First-principles data

Within r²SCAN, 15R-zinc sulphide (R3m) ((0001)-plane biaxial strain: +4.5%, cell clamped out of plane) is found to have a mean electron effective mass of 0.18 m_e. Experimentally, unstrained ZnS (F-43m) has an electron mass of 0.2 m_e (infrared cyclotron resonance in pulsed fields).

Within MVS, AuKPRb (P2_1/m) is found to have a mean electron effective mass of 0.35 m_e.

C8H12S4 (P-1) (at 4.5 GPa) was studied in LDA, where its mean electron effective mass equals 1.63 m_e.

CdO4SnZn2 (Pmm2) was studied in LMBJ, where its mean electron effective mass equals 0.47 m_e.

Cs3HO4S (P-43m) (uniaxial strain ∥ [111]: +1%) was studied in HSE06, where its mean electron effective mass equals 0.54 m_e.

ordered Sn0.5Ge0.5Se (Pmn2_1) (uniaxial strain ∥ [100]: +0.5%) was studied in rev-vdW-DF2 (remark: doubtful), where its mean electron effective mass equals 0.23 m_e.

Within revTPSS, CdKO2Rb (I4mm) ((001) plane strained biaxially by -1.5%) is found to have a mean electron effective mass of 0.69 m_e.

Cl6Rb2Se (Fm-3m) was studied in r²SCAN, where its mean electron effective mass equals 0.57 m_e.